Computed values

compound & symmetry & system & theory & result & lab value \\
\hline
BeNaAs & P-6m2 & - & r2SCAN+rVV10 & volume 18.8 Å³ per atom & BeNaAs (P63/mmc): volume 18.85 Å³/atom (diffraction) \\
SnHg3F6 & P-1 & - & r2SCAN+rVV10 & density 8.08 g/cm³; energy above competing phases -15 meV/atom; cohesive energy 3.06 eV/atom & - \\
WLiRbO4 & Pc & - & r2SCAN, static, by perturbation theory & powder's static d 1.05 pm/V; static d for like polarisations in the best direction 1.49 pm/V & - \\
Fe4O5 & Cmcm & - & r2SCAN+U & calculated band gap 0.52 eV & - \\
Ga3Li4Si3O12Cl sodalite & - & - & r2SCAN+rVV10 & density 3.01 g/cm³; energy above competing phases 12 meV/atom; cohesive energy 5.42 eV/atom & - \\
V2Ta3K3O14 & P31m & - & r2SCAN, at 0 K, by one route & spontaneous polarisation 55.6 μC/cm² & - \\
Y2MgSe4 & P2/m & - & r2SCAN+rVV10 & Fröhlich coupling α of the electrons 1.44; binding of the electrons' large polaron 45.6 meV; Fröhlich coupling α of the holes 1.77; binding of the holes' large polaron 56.4 meV; mean energy of the longitudinal polar phonons 31 meV; static permittivity behind the polarons 17.0 & - \\
TaCO4 & Cmmm & - & r2SCAN, of the electrons alone & birefringence 0.182; refractive index 1.848 & - \\
Pb2MgCa & P4/mmm & wavelength: 532, thickness: 10 & PBEsol, from the optical spectrum & plasma energy of the free electrons 6.83 eV & - \\
BiHf & Cmcm & - & r2SCAN meta-GGA & volume 24.6 Å³ per atom & - \\
ferroelectric TaLiO3 & R3c & - & PBE0 & calculated band gap 6.19 eV & band gap 4.7 eV \\
Ga2Mg2N & P-3m1 & - & r2SCAN+rVV10, from the optical spectrum & plasma energy of the free electrons 6.20 eV & - \\
BiLi5O5 & C2/m & - & r2SCAN meta-GGA & volume 10.5 Å³ per atom & BiLi5O5 (Cm): volume 10.52 Å³/atom (diffraction) \\
HgPbRb2Br6 & Fm-3m & - & r2SCAN+rVV10 & net magnetic moment 0.00 μB per atom & - \\
ordered MnAs0.25P0.75 & Pm & - & r2SCAN meta-GGA & calculated band gap 0.00 eV & - \\
ZnSb2O6 & P-31m & - & HSE06 hybrid DFT & net magnetic moment 0.00 μB per atom & - \\